Computed values

Crystal & Space group & Case & Method & Remark & Volume per atom [Å3/atom] & measured \\
\hline
SnCuY3Se7 & P63, no. 173 & - & DFT-HSE06 & - & 24 & - \\
BaCuSn2Ge & I4mm & - & DFT-PBEsol & - & 24 & - \\
NbBSe & R-3m & +1.5% uniaxial strain along [1-100] & r2SCAN+rVV10 & - & 15 & - \\
Sn4Ge7C & P3m1, no. 156 & - & DFT-r2SCAN & - & 25 & - \\
SiGe7 & P-4m2, no. 115 & external pressure of 2 GPa & DFT-HSE06 & - & 22 & - \\
Na2K4AsP & P-6m2, no. 187 & - & DFT-HSE06 & - & 32 & - \\
AlMg & P4/mmm, no. 123 & - & rSCAN & - & 19 & - \\
MgCs2H4 & I4/mmm, no. 139 & - & DFT-r2SCAN & - & 20 & MgCs2H4 (Pnma): volume = 23.59 Å³/atom (diffraction) \\
cubic dicalcium stannide & - & +1% strain applied along the [001] axis & PET-OMat-S+D3(BJ) (machine-learned potential) & - & 35 & - \\
scheelite-type CaMoO4 & I41/a & - & DFT-r2SCAN & - & 13 & volume = 12.98 Å³/atom (diffraction) \\
NiLa2O2 & I4/mmm, no. 139 & - & DFT (LDA) & - & 19 & - \\
NbTaC2 & R3m, no. 160 & - & HSE12 & - & 11 & - \\
Ru3FeSc4 & Im-3m, no. 229 & - & DFT-r2SCAN & - & 16 & - \\
AgCd2Fe & P4/mmm, no. 123 & +2% biaxial strain parallel to (001) & DFT-HSE06 & doubtful & 18 & - \\
AgCuMg2Ba2 & Imma, no. 74 & - & DFT-PBEsol & - & 29 & - \\
V4AuAlC2 & P-6m2 & - & DFT-PBEsol & - & 12 & - \\